Calculated properties

With GW (G0W0@r2SCAN), we obtain for Ga₄TiO₈ (C2/m) (start: r²SCAN) a calculated electronic band gap of 4.86 eV.
With r²SCAN, we obtain for GaCr₄S₈ (F-43m) a calculated electronic band gap of 0.00 eV.
With HSE, we obtain for CuCdGaS3 (P-4) a calculated electronic band gap of 1.87 eV.
Calculations on Ag2GeTeS2 (Cmc21) with HSE yield a calculated electronic band gap of 1.43 eV.
Calculations on PbBe₃₅(CN₂)₃₆ (I-42m) with r²SCAN yield a calculated electronic band gap of 3.82 eV.
In the lab, LaWN3 (R3c) shows a band gap of 1.2 eV (powder). With QSGW, we obtain for LaWN₃ (R3c) a calculated electronic band gap of 2.18 eV.
Experiment gives InO(OH) (Pmn21) an optical gap of 3.7 eV (at an unstated temperature, by diffuse reflectance, on a powder). Calculations on InO(OH) (Pmn21) with HSE yield a calculated electronic band gap of 3.53 eV.
Calculations on SrCaF₄ (P4/mmm) with HSE yield a calculated electronic band gap of 9.13 eV.
With r²SCAN, we obtain for Ag₂HgGeSe₂S₂ (C2) a calculated electronic band gap of 0.36 eV.
With r²SCAN, we obtain for MgSi (P2₁/m) a calculated electronic band gap of 0.00 eV.
Experiment gives SrAl2O4 (P21) a band gap of 6.5 eV. With an optimally tuned hybrid with spin-orbit coupling, we obtain for SrAl₂O₄ (P2₁) a calculated electronic band gap of 7.74 eV.
With HSE, we obtain for MgVO₃ (P-1) a calculated electronic band gap of 3.01 eV.